Simulation summary

Experimentally, YSi2 (P6/mmm) has a volume of 17.53 Å³/atom (diffraction). YSi2 (P6/mmm) was studied in LDA, where its cell volume per atom equals 18.2 Å³/atom.

As measured, Li2Se (Fm-3m) at ambient pressure has a volume of 18.05 Å³/atom (diffraction). antifluorite lithium selenide (under 2 GPa pressure) was studied in PET-OMat-S+D3(BJ) (machine-learned potential), where its cell volume per atom equals 15.9 Å³/atom.

In the lab, unstrained YGa2 (P6/mmm) shows a = 4.197, c = 4.094 Å (polycrystal, powder X-ray diffraction). Within GGA-PBEsol, YGa2 (#191) (+1.2% (0001) biaxial strain) is found to have a lattice parameter along the a axis of 4.210 angstrom, a length of lattice vector c of 3.998 angstrom, a density ρ of 6.179 g/cm³, a mean distance to the closest neighbouring atom of 2.669 angstrom, a smallest first-neighbour distance of yttrium of 3.147 angstrom and a maximum first-shell Y–neighbour separation r_max of 3.147 angstrom.

Within LDA, Pb2MgSe2Te (#139) is found to have a cell volume per atom of 26.6 Å³/atom.

Within GW (G0W0 from PBE), Al2AsSb (#115) (uniaxial [001] strain of +2.4%) is found to have a calculated band gap of 1.31 eV.

Within HSEsol, delafossite CuLaO2 is found to have a calculated direct band gap of 3.929 eV.

Experiment gives LiAlTe2 (I-42d) a = 6.351, c = 11.691 Å. chalcopyrite lithium aluminum telluride was studied in GGA-PBEsol, where its density ρ equals 4.064 g/cm³, its mean distance to the closest neighbouring atom equals 2.653 angstrom, its lattice parameter along the a axis equals 6.341 angstrom, its length of lattice vector c equals 11.75 angstrom and its Al–neighbour distance averaged over the 4 closest atoms equals 2.624 angstrom.

Within GGA-PBEsol, SrSn (Cmcm) (remark: doubtful) is found to have an average band velocity magnitude at E_F of 3.810 10⁵ m/s.